First-principles data

r2SCAN+rVV10 gives EuAgBi (P6_3/mmc) a cell volume per atom of 27.8 Å^3/atom. In experiments on EuAgBi (P63/mmc), the volume is 27.94 Å³/atom (diffraction).
r²SCAN predicts that Mn6FeCo (P4/mmm) has a cell volume per atom of 12.7 Å^3/atom.
r²SCAN gives Zr2NiCu (Pm) a cell volume per atom of 17.0 Å^3/atom.
r²SCAN predicts that CaAu10Zn2 (Fmmm) has a cell volume per atom of 18.4 Å^3/atom.